| formula | symmetry | case | functional | remark | calculated E_gap [eV] | experiment |
|---|---|---|---|---|---|---|
| orthorhombic GaAlS₃ | Pmm2 | - | HSE06 | - | 2.87 | - |
| Pt2PbSi2 | P63/mmc | - | PBEsol | - | 0.00 | - |
| cubic Al₄Cu₃Pt | Im-3m | - | HSE06 | - | 0.00 | - |
| trigonal Sc₂H₂FBr₃ | P3m1 | [11-20], [0001] shear strain component = +4.5% | M06-SX | - | 4.42 | - |
| rhombohedral SiSb₃ | R-3m | - | HSE06 | - | 0.00 | - |
| tetragonal AuUC₂ | P4/nmm | - | rVV10 | - | 0.00 | - |
| WSnS4 | P-6m2 | - | r²SCAN+rVV10 | doubtful: the gap is so narrow that the bands may be crossed or inverted | 0.14 | - |
| cubic GeTe | Fm-3m | at 2 GPa | TASK | - | 0.00 | GeTe (amorphous) at ambient pressure: optical gap 0.5 eV (300 K, photon energy where absorption coefficient is 100 cm-1, optical absorption) |
| trigonal NbHfS₄ | P-3m1 | +2.4% strain along [1-100], no Poisson relaxation | HISS | - | 0.00 | - |
| trigonal Sn₃TiSSe₇ | P3m1 | -0.75% isotropic strain within the (0001) plane | vdW-DF-cx | - | 0.00 | - |
| cubic CuCoIrW | F-43m | under an applied pressure of 4 GPa | r2SCAN | - | 0.00 | - |
| hexagonal SnCoMg₂ | P6₃/mmc | +1% biaxial strain in (0001), no Poisson relaxation | PBEsol | - | 0.00 | - |
| tetragonal Sn₂IrRhBa | I-4m2 | +2.4% isotropic strain within the (100) plane | HSE06 | - | 0.00 | - |
| rhombohedral Ge₆NbTe₈ | R-3 | - | r²SCAN+rVV10 | - | 0.00 | - |
| monoclinic Mn₂CaCs₂Te₄ | C2/m | - | PBEsol | not the ground state | 0.25 | - |
| orthorhombic TaIn₂PO₈ | Cmmm | under an applied pressure of 6 GPa | DD-r²SCANH | - | 3.63 | - |
| hexagonal PbZr₄C₂Se | P-6m2 | - | TM | - | 0.00 | - |
| Cd2SnSiAs4 | Aem2 | - | HSE06 | - | 0.39 | - |
| hexagonal GaNi₆Mn | P-6m2 | - | r²SCAN+rVV10 | - | 0.00 | - |
| triclinic C₁₈H₁₀Cl₂O₂S₂ | P-1 | under an applied pressure of 1 GPa | r²SCAN50 | - | 4.29 | C18H10Cl2O2S2 (P-1) at ambient pressure: optical gap 2.08 eV (295 K, optical spectroscopy) |
| CdAl4Sb4Se | R3m | - | HSE06 | - | 1.52 | - |
| orthorhombic Ti₂CaBaO₆ | Pmm2 | +2.4% biaxial strain in (100), no Poisson relaxation | GW (G₀W₀@r²SCAN) | - | 4.32 | - |
| tetragonal Ga₃Al₃AgSr | P4mm | - | N12-SX | - | 0.00 | - |
| B4 magnesium sulphide | - | wurtzite-type initial configuration | vdW-DF3-opt2 | - | 3.35 | - |
| orthorhombic scandium oxide bromide | Pmmn | - | rVV10 | - | 3.17 | - |
| rhombohedral In₄GaAsSb₄ | R3m | - | HSE06 | - | 0.00 | - |
| orthorhombic SnCu₂S₂Se | Cmc2₁ | - | PBEsol+U | - | 0.00 | - |
| tetragonal HgCdTl₄Si₂Se₈ | P-42m | - | SOGGA11-X | - | 2.89 | - |
| monoclinic AgPAsN | C2 | ordering with C2 symmetry, 50% of pairs unlike | LAK | doubtful: the cells may differ in a second way, such as a distortion that only some of them made, so their differences needn't come from the stated change | 0.00 | - |
| monoclinic In₄AuNi₃Sr₄ | Pm | - | PBEsol | - | 0.00 | - |
| Mg2PbSnTe4 | P2/m | - | M06-SX | - | 0.42 | - |
| monoclinic PtPd₂Y₃Li₃Si₃ | Cm | Cm ordering | SOGGA11 | - | 0.79 | - |